Simulation summary

With optB88-vdW, we obtain for rhombohedral ZnSiN2 [R3m] an elastic tensor component C13 of 81.98 GPa, an elastic tensor component C33 of 361.1 GPa, an elastic tensor component C44 of 70.85 GPa, a Poisson's ratio (Voigt–Reuss–Hill average) of 0.280, a longitudinal sound velocity vl (polycrystalline) of 7.794 km s⁻¹ and an aggregate shear-wave velocity VS of 4.308 km s⁻¹.

With MACE-MPA-0 (machine-learned potential), we obtain for tetragonal Nb10MnRe [I4/mmm] an atomic volume of 17.3 Å^3/atom.

Calculations on V3Ga [Pm-3n] (on the lattice of Nb3Ga) with HSE06 yield an average DOS within approximately ±0.2 eV of the Fermi level of 0.289 states/eV per atom, a spin polarization P close to the Fermi level of -24.32 % and a maximum spin magnetic moment on a single atom of 1.263 μB.

With r2SCAN, we obtain for trigonal B3N2As [P3m1] a 300 K lattice-scattering resistivity in the basal plane of 22.52 μΩ·cm, a phonon contribution to the c-axis resistivity at room temperature of 41.68 μΩ·cm, an electron-phonon coupling strength λ of 0.305 and a mean free path le of conduction electrons at room temperature of 14.01 nm.

With r2SCAN, we obtain for orthorhombic LiInSSe [I2_12_12_1] (+3% [100] uniaxial strain, lateral dimensions fixed) a strain energy of 3.138 meV/atom and a σ (uniaxial, tension positive) of 1.349 GPa.

Calculations on TiNi4Ga [F-43m] with optB88-vdW yield a calculated band-gap energy of 0.00 eV.

With r2SCAN, we obtain for trigonal Cd5ZnSe4Te2 [P3m1] a minimum optical phonon frequency ω_min at the Γ point (imaginary modes negative) of 19.91 cm-1, a lattice thermal conductivity at room temperature, averaged over x, y and z of 2.387 W/(m·K), a 300 K lattice thermal conductivity (LTC) transverse to the c axis of 2.490 W/(m·K) and an average lattice thermal conductivity of the isotopically pure crystal at room temperature of 2.413 W/(m·K).

With PBEsol, we obtain for tetragonal BaPt2In2 [I4/mmm] (external pressure of 3 GPa) a calculated band-gap energy of 0.00 eV.

Calculations on YInGaAlN4 [Pm] with r2SCAN+D3(BJ) yield a minimum optical phonon frequency ω_min at the Γ point (imaginary modes negative) of 105.6 cm-1, an average electronic part of the relative permittivity of 6.076 and an orientationally averaged refractive index in the long-wavelength limit of 2.465.

With r2SCAN, we obtain for tetragonal BaSiN2 [I-42d] a formation energy from the elements of -1.26 eV atom⁻¹.

Calculations on triclinic Mg2Cd2Se2TeS [P1] with r2SCAN yield a formation energy from the elements of -1.05 eV atom⁻¹.

With HSE06, we obtain for cubic TiNiCuAl [F-43m] an elastic tensor component C44 of 108.1 GPa, a Poisson's ratio (Voigt–Reuss–Hill average) of 0.306, a longitudinal sound velocity vl (polycrystalline) of 6.362 km s⁻¹, an aggregate shear-wave velocity VS of 3.366 km s⁻¹ and a Debye temperature derived from elastic moduli of 477.0 K.

Calculations on orthorhombic Pd2SO [Fmmm] with r2SCAN yield a bulk modulus K of 134 GPa.

With evGW@r2SCAN, we obtain for orthorhombic GeO [Pmn2_1] a calculated band-gap energy of 2.07 eV.

Calculations on tetragonal Cs2AuI [P4/mmm] with WC yield a formation energy from the elements of -0.93 eV atom⁻¹.

Calculations on AuP2 [P21/c] with r2SCAN+rVV10+SOC (remark: doubtful: it includes the strain energy of another functional's geometry) yield a formation energy from the elements of -0.05 eV atom⁻¹.

Calculations on tetragonal WGe2 [I4/mmm] (biaxial ε∥ = +2%, (001) plane) with PBEsol yield a minimum optical phonon frequency ω_min at the Γ point (imaginary modes negative) of 152.9 cm-1.

With r2SCAN, we obtain for rhombohedral HgMg3S3Se [R3m] an atomic volume of 24.4 Å^3/atom.

With SevenNet-l3i5 (machine-learned potential), we obtain for tetragonal Zr2MoRh [P4/mmm] a minimum optical phonon frequency ω_min at the Γ point (imaginary modes negative) of 81.41 cm-1.

Calculations on tetragonal NbAs [I4_1md] (biaxial ε∥ = -1%, (110) plane) with HISS yield an atomic volume of 16.8 Å^3/atom. When unstrained NbAs (I41md) is measured, the volume is 17.39 Å³/atom (diffraction).

Calculations on TiNbMoAl [P4mm] with vdW-DF3-opt1 yield an average DOS within approximately ±0.2 eV of the Fermi level of 0.472 states/eV per atom and an average vF of 3.123 10⁵ m/s.

Calculations on orthorhombic Sc2S3 [Fddd] with DD-r2SCANH yield a calculated band-gap energy of 2.23 eV. Experimentally, Sc2S3 (Fddd) has an optical gap of 2.53 eV (at an unstated temperature, by diffuse reflectance, on a powder).

Calculations on rhombohedral CsSr2O6I [R3] with SevenNet-0 (machine-learned potential) yield an atomic volume of 18.4 Å^3/atom.

With rSCAN, we obtain for orthorhombic SrCO3 [Imm2] an average electron effective mass of 0.60 mₑ.

With PBEsol, we obtain for RbAgH2Br4 [I222] a Hill-averaged shear modulus GH of 5.36 GPa, an isotropic Young's modulus in the Voigt–Reuss–Hill (VRH) scheme of 14.00 GPa, a Poisson's ratio (Voigt–Reuss–Hill average) of 0.305, a longitudinal sound velocity vl (polycrystalline) of 2.201 km s⁻¹ and an aggregate shear-wave velocity VS of 1.166 km s⁻¹.

With HSE06, we obtain for tetragonal TaO [P4/nmm] (using the VO cell parameters) (remark: without LO-TO splitting) a highest optical phonon frequency at Γ of 711 cm-1.

With HSE06, we obtain for hexagonal V3AlC2 [P6_3/mmc] (remark: without LO-TO splitting) a highest optical phonon frequency at Γ of 719 cm-1.

Calculations on rhombohedral Au2Ni3Sn2 [R-3m] with PBEsol yield an atomic volume of 15.4 Å^3/atom.

Calculations on orthorhombic BS [Fmm2] (using the BSe cell parameters) with optB86b-vdW yield a calculated band-gap energy of 1.60 eV. In experiments on BS (rhombohedral (r-BS), R-3m), the optical gap is 3.1 eV (powder, absorption onset at 400 nm, p-type, UV-vis absorption).

With PET-OMAD-S (machine-learned potential), we obtain for chalcopyrite MgSiAs2 (remark: without LO-TO splitting) a highest optical phonon frequency at Γ of 385 cm-1.

Calculations on monoclinic Al2InGa2As5 [Cm] (biaxial ε∥ = +2.4%, (010) plane) with r2SCAN yield a minimum optical phonon frequency ω_min at the Γ point (imaginary modes negative) of 57.75 cm-1.

With HSE06, we obtain for orthorhombic InGaPSb [Pmm2] a calculated band-gap energy of 0.55 eV.